Calculated properties

Ca2PN3 in No. 36 by PET-MAD-S 1.6+D3(BJ) (machine-learned potential) -> Hill shear modulus 62.44 GPa, modulus of elasticity (Hill average) 161.7 GPa, νH 0.295, longitudinal wave speed cL in a polycrystal 8.271 km/s, isotropic aggregate VS 4.461 km/s, Debye characteristic temperature from elastic data 622.5 K
Ti3Co2Ga3 in P-62m by MACE-MPA-0 (machine-learned potential) -> formation energy -0.50 eV per atom
Hf2MnVPt4 in No. 65 by PET-OMat-S (machine-learned potential) -> Hill shear modulus 69.41 GPa, modulus of elasticity (Hill average) 179.8 GPa, νH 0.295, longitudinal wave speed cL in a polycrystal 3.854 km/s, isotropic aggregate VS 2.078 km/s, Debye characteristic temperature from elastic data 273.8 K
Ag2MgGeTe4 in No. 82 by r2SCAN -> cell volume per atom 32.0 Å^3/atom
SrLaPd2Sb2 in No. 164 by HSE12s -> cell volume per atom 26.4 Å^3/atom
RbBeP in No. 194 by sX-LDA -> theoretical smallest direct gap 1.115 eV
Zn3Al3SbAs2Se3 in Cm by PET-MAD-S 1.6 (machine-learned potential) -> formation energy -0.67 eV per atom
MgZnCdO3 in No. 1 by MACE-MPA-0 (machine-learned potential) -> formation energy -1.81 eV per atom
K2NaInI4 in P2/m, +1.5% uniaxial strain along [010], other dimensions held by mBEEF -> E(ε) − E(0) 0.680 meV atom⁻¹, uniaxial stress σ (positive in tension) 0.384 GPa
BaMgAsF in No. 129, on the lattice of BaMgPF by rev-vdW-DF2 -> theoretical smallest direct gap 1.843 eV
half-Heusler LiAlSi by revTPSS -> cell volume per atom 17.2 Å^3/atom [measured: volume = 17.38 Å³/atom (diffraction)]
Pb2MgN6C6O6 in R-3 by r2SCAN (remark: without LO-TO splitting) -> maximum zone-center phonon frequency (no LO-TO splitting) 1548 cm⁻¹